First-principles data

* Al$_{2}$NP [P3m1], +0.8% biaxial strain in the (11-20) plane: r2SCAN meta-GGA (remark: without LO-TO splitting) highest zone-center phonon 652 cm⁻¹
* InCuHf$_{2}$ [P4/mmm]: PET-OMat-S (machine-learned potential) (remark: without LO-TO splitting) highest zone-center phonon 156 cm⁻¹
* Nb$_{3}$Ta$_{2}$TiN$_{6}$ [P3m1]: PET-OMat-S (machine-learned potential) (remark: without LO-TO splitting) highest zone-center phonon 642 cm⁻¹
* Al$_{5}$InSb$_{6}$ [P3m1]: r2SCAN meta-GGA (remark: without LO-TO splitting) highest zone-center phonon 329 cm⁻¹
* Hg$_{3}$Mg$_{3}$S$_{4}$Te$_{2}$ [P3m1]: r2SCAN meta-GGA (remark: without LO-TO splitting) highest zone-center phonon 378 cm⁻¹
* manganese gallate (MnGa$_{2}$O$_{4}$) [P$\bar{3}$m1]: rVV10 (remark: not the ground state; without LO-TO splitting) highest zone-center phonon 592 cm⁻¹
* In$_{2}$MgGeO$_{6}$ [R$\bar{3}$]: SevenNet-l3i5 (machine-learned potential) (remark: without LO-TO splitting) highest zone-center phonon 653 cm⁻¹
* CuMo [Pmma]: DFT (PBEsol) (remark: without LO-TO splitting) highest zone-center phonon 258 cm⁻¹
* AgTi$_{2}$ZrN [P4/mmm], +2% uniaxial strain along [110], other dimensions held: HSE06 hybrid DFT (remark: without LO-TO splitting) highest zone-center phonon 610 cm⁻¹
* Sc$_{2}$ZnSeS$_{3}$ [Cm]: r2SCAN meta-GGA (remark: without LO-TO splitting) highest zone-center phonon 346 cm⁻¹
* Cu2ZnSnS4 [I-4], -4.5% uniaxial strain along [001]: DFT (PBEsol) (remark: without LO-TO splitting) highest zone-center phonon 340 cm⁻¹; vs measured: unstrained Cu2ZnSnS4 (I-4): highest zone-centre phonon = 352 cm⁻¹ (single crystal, polarised Raman scattering)
* NbScSr$_{2}$O$_{6}$ [Fm$\bar{3}$m]: DFT (PBEsol) (remark: without LO-TO splitting) highest zone-center phonon 852 cm⁻¹
* Pb$_{2}$Fe [P4$_{2}$/mnm]: SevenNet-0 (machine-learned potential) (remark: not the ground state; without LO-TO splitting) highest zone-center phonon 208 cm⁻¹
* Zn$_{3}$MgSe$_{2}$Te$_{2}$ [Pm], on the lattice of CdZn3Se2Te2: DFT (PBEsol) (remark: without LO-TO splitting) highest zone-center phonon 274 cm⁻¹
* Sn2TiS2Se4 [P-3m1]: rVV10 (remark: without LO-TO splitting) highest zone-center phonon 271 cm⁻¹
* GaIn$_{3}$La$_{4}$ [R$\bar{3}$m]: HSE06 hybrid DFT (remark: without LO-TO splitting) highest zone-center phonon 135 cm⁻¹
* ScAgZn2 [F-43m]: HSE06 hybrid DFT (remark: without LO-TO splitting) highest zone-center phonon 235 cm⁻¹
* Cd$_{3}$Be$_{2}$STe$_{4}$ [R3m]: DFT (PBEsol) (remark: without LO-TO splitting) highest zone-center phonon 502 cm⁻¹
* Pt$_{3}$Nb$_{5}$ [Cmmm]: PET-MAD-S 1.6 (machine-learned potential) (remark: doubtful: it relaxed to a cell whose proportions differ from the given one's by over 8%; without LO-TO splitting) highest zone-center phonon 248 cm⁻¹
* ruthenium tetroxide (RuO$_{4}$) [C2/c]: BEEF-vdW (remark: without LO-TO splitting) highest zone-center phonon 942 cm⁻¹
* La$_{2}$SrS$_{2}$F$_{4}$ [I4/mmm], -1% biaxial strain in the (001) plane: PET-MAD-S 1.6 (machine-learned potential) (remark: without LO-TO splitting) highest zone-center phonon 377 cm⁻¹
* AuCs$_{5}$Br$_{4}$ [I4/mmm]: DFT (PBEsol) (remark: without LO-TO splitting) highest zone-center phonon 91 cm⁻¹
* Ga6N2P2SbAs [P1]: DFT (PBEsol) (remark: without LO-TO splitting) highest zone-center phonon 582 cm⁻¹
* PdY [Cmcm], -1.2% uniaxial strain along [010]: HSE03 (remark: without LO-TO splitting) highest zone-center phonon 171 cm⁻¹